| compound | symmetry | case | functional | remark | result | measured |
|---|---|---|---|---|---|---|
| 15R-SiC | R3m | Au substituting for Si (site 2 of 5), 1 in 20 | LDA | doubtful: the moment doesn't fit the electron count, so bands are partly filled on this k-mesh | computed largest spacing between adjacent energy levels near the Fermi level 0.511 eV; computed HOMO-LUMO energy gap ΔE_HL 0.000 eV | undoped SiC (15R, R3m): band gap = 2.9 eV (300 K) |
| antiperovskite Ca3SnO | Pm-3m | Cu substituting for Ca, 1 in 21 | HSE06 | - | computed largest spacing between adjacent energy levels near the Fermi level 0.370 eV; computed HOMO-LUMO energy gap ΔE_HL 0.000 eV | - |
| Mg2Cd2Se3Te | #5 | Cu(Cd), 1 in 8 | HSE06 | - | computed largest spacing between adjacent energy levels near the Fermi level 1.381 eV; computed HOMO-LUMO energy gap ΔE_HL 0.780 eV; net magnetic moment of the simulation cell (spin only) 1 Bohr magnetons; maximum local spin moment 0.388 Bohr magnetons | - |
| MgCdZn4S6 | R3 | Ga substituting for Cd, 1 in 4 | HSE06 | doubtful: the cell isn't fully relaxed | computed largest spacing between adjacent energy levels near the Fermi level 2.463 eV; computed HOMO-LUMO energy gap ΔE_HL 0.391 eV; net magnetic moment of the simulation cell (spin only) 1 Bohr magnetons; maximum local spin moment 0.277 Bohr magnetons | - |
| SnGe2Si5 | #25 | - | MS-PBEl | - | computed largest spacing between adjacent energy levels near the Fermi level 0.641 eV; computed HOMO-LUMO energy gap ΔE_HL 0.641 eV | - |
| CdSe | Fm-3m | Hf substituting for Cd, 1 in 16 | HSE06 | - | computed largest spacing between adjacent energy levels near the Fermi level 0.403 eV; computed HOMO-LUMO energy gap ΔE_HL 0.000 eV | undoped CdSe (P63mc): band gap = 1.75 eV (298 K) |
| SnGeSi2O8 | #81 | - | HSE06 | - | computed largest spacing between adjacent energy levels near the Fermi level 5.746 eV; computed HOMO-LUMO energy gap ΔE_HL 5.746 eV | - |
| AgAlTe2 | #122 | As(Te), 1 in 16 | r²SCAN+D3(BJ)-ATM | - | computed largest spacing between adjacent energy levels near the Fermi level 1.505 eV; computed HOMO-LUMO energy gap ΔE_HL 0.017 eV | undoped AgAlTe2 (I-42d): band gap = 2.35 eV |